Computed values

MACE-MPA-0 (machine-learned potential) predicts that orthorhombic AlCo5Ni6 (Immm) has a volume per atom of 11.1 Å³/atom.

r2SCAN+SOC gives a (1 0 0)-oriented surface of tetragonal BaRh2Zn2 (I4/mmm) (9.0 Å film) (remark: doubtful: it includes the strain energy of another functional's geometry) a surface energy per unit area of 1.09 J/m².

PET-OMat-S (machine-learned potential) predicts that a (10-10)-oriented surface of rhombohedral Au4CuGa2Sr (R-3m) (6.3 Å film) has a surface energy per unit area of 0.73 J/m².

DFT (PBEsol) gives a (1 1 0)-oriented surface of tetragonal Pb2S3SeSn2 (P4mm) (8.8 Å film) a computed band-gap energy of 0.51 eV.

HLE17 gives the neutral selenium vacancy (next to 3 Hg) in rhombohedral HgSe2Sn (R3m) (28-atom cell) (remark: doubtful) a computed largest gap near E_F of 0.439 eV.

DFT (PBEsol) gives a (001) slab of GeMnY (about 14 Å thick (on the ordered crystal's own axes), with Ga for the outermost Y) a net spin moment of 0.69 μB per atom.

DFT (PBEsol) predicts that a zirconium atom occupying a tantalum lattice site (site 1 of 2) in hexagonal MoP3TaW (P-6m2) (1 in 6) has a ΔE_sub of -0.66 eV.

r2SCAN meta-GGA predicts that Hf substituting for Th in Th2Fe17H3 (R-3m) (1 in 4) has a D(E) averaged from about 0.4 eV below to about 0.4 eV above E_F of 0.576 states/eV per atom, a spin polarization near the Fermi level of -41.54 %, a total spin moment per cell of 78.25 Bohr magnetons and a largest on-site spin moment of 2.704 Bohr magnetons.

TM predicts that the neutral molybdenum vacancy (next to 8 Mo) in cubic Mo7Ni (Im-3m) (32-atom cell) (remark: doubtful: the average over energy may be far from the value at the Fermi level itself, and can even change the other way) has a D(E) averaged from about 0.4 eV below to about 0.4 eV above E_F of 0.954 states/eV per atom.

HSE06 hybrid DFT gives MgCd2S2Te (P3m1) a computed largest gap near E_F of 1.025 eV and a computed HOMO-LUMO gap of 1.025 eV.

r2SCAN+D3(BJ) gives a (0 0 1)-oriented surface of cryolite-type F6Na3Sc (4.1 Å film) an IP of 7.53 eV.

r2SCAN meta-GGA gives the neutral hafnium vacancy in tetragonal HfN5NbZr3 (I4mm) (50-atom cell) (remark: doubtful: the cells may differ in a second way, such as a distortion that only some of them made, so their differences needn't come from the stated change) a mean outward NN displacement Δr around the defect of 0.092 Å and a greatest distance moved by any host atom of 0.161 Å.

r2SCAN meta-GGA predicts that tetragonal CaGaIn6 (P4/mmm) has a D(E) averaged from about 0.4 eV below to about 0.4 eV above E_F of 0.416 states/eV per atom.

PBEsol+D3(BJ) predicts that a (1 1 0)-oriented surface of tetragonal C4CaO4 (I4_1/amd) (7.3 Å film) has a CBM depth below vacuum of 3.39 eV.

SG4 gives a (1 0 0)-oriented surface of monoclinic BiRhSr (P2_1/m) (10.9 Å film) a computed band-gap energy of 0.00 eV.

HSEsol predicts that a (110) slab of I2Pb3S2 (about 12 Å thick (on the ordered crystal's own axes), with Sn for the outermost Pb) has a computed band-gap energy of 2.42 eV.

HSE06+D3 gives a 2D slab of monoclinic CoC4N2H8O4 (C2/m) (1 layer) a CBM depth below vacuum of 2.24 eV.

TASK gives the (100) surface of AgCuS (Pnma) (15.9 Å film) a computed band-gap energy of 0.64 eV. In experiments on bulk AgCuS (room-temperature orthorhombic (beta), Cmc21), the band gap is 0.9 eV (optical diffuse reflectance).

mBEEF gives a (0 0 1)-oriented surface of orthorhombic AsGeY2 (Cmcm) (7.9 Å film) a WF of 3.37 eV.

HSE06 hybrid DFT gives monoclinic Ca3Cl6Hg3O6PbSn2 (Cm) a ρ of 5.619 g/cm3, an average distance from each atom to its closest neighbor of 2.350 Å, a unit-cell parameter a of 12.02 Å, a b of 11.10 Å, a unit-cell parameter c of 7.703 Å and a lattice angle β of the conventional cell of 122.0 °.

DFT (PBEsol) predicts that a (1 0 0)-oriented surface of orthorhombic AuV5 (Cmmm) (4.4 Å film) has a surface energy per unit area of 2.45 J/m².

HISS predicts that a (0 1 0)-oriented surface of monoclinic AlGePSr2 (P2_1/m) (4.2 Å film) (remark: doubtful: it includes the strain energy of another functional's geometry) has a surface energy per unit area of 0.59 J/m².

DFT (PBEsol) gives the neutral silicon vacancy (site 7 of 7) in monoclinic C3Ge4Si7 (Cm) (42-atom cell, from the pure elements) an energy of formation of 1.24 eV.

HSE06 hybrid DFT predicts that a (10-10)-oriented surface of kotulskite (PdTe) (14.4 Å film) has a computed band-gap energy of 0.00 eV. Experiment gives bulk PdTe (P63/mmc) a band gap of 0 eV (a metal, no gap).

DFT-LDA predicts that a platinum atom occupying an iridium lattice site in hexagonal Ir3Mo2Rh3 (P-6m2) (1 in 9) (remark: doubtful: it includes the strain energy of another functional's geometry) has a ΔE_sub of 0.18 eV.

r2SCAN+rVV10 predicts that a (11-20)-oriented surface of hexagonal AgAlCo2 (P-6m2) (5.3 Å film) has a D(E) averaged from about 0.2 eV below to about 0.2 eV above E_F of 0.565 states/eV per atom, a spin polarization near the Fermi level of -30.99 % and a largest on-site spin moment of 1.839 Bohr magnetons.

r2SCAN meta-GGA predicts that Mg2ScPd3 (P4/mmm) has a D(E) averaged from about 0.4 eV below to about 0.4 eV above E_F of 0.420 states/eV per atom.

r2SCAN meta-GGA gives monoclinic As3Ga3In2Sb2 (Cm) a unit-cell parameter a of 14.16 Å, a b of 4.254 Å and a unit-cell parameter c of 10.44 Å.

r2SCAN meta-GGA gives a phosphorus atom occupying a tellurium lattice site (site 3 of 3) in monoclinic Sb3Te4Y8 (C2/m) (1 in 8) a ΔE_sub of -0.88 eV.

r2SCAN meta-GGA gives a sodium atom occupying a strontium lattice site in rhombohedral O6RhScSr3 (R-3c) (1 in 12) a ΔE_sub of 3.62 eV.

DFT (PBEsol) predicts that Au substituting for Cu (site 3 of 4) in Co3Cu4 (R3m) (6.25% Au) has a D(E) averaged from about 0.4 eV below to about 0.4 eV above E_F of 0.744 states/eV per atom, a spin polarization near the Fermi level of -51.15 %, a total spin moment per cell of 19 Bohr magnetons and a largest on-site spin moment of 1.658 Bohr magnetons.

HSE06 hybrid DFT predicts that tetragonal NbPd2Zr3 (P4/mmm) has a computed band-gap energy of 0.00 eV.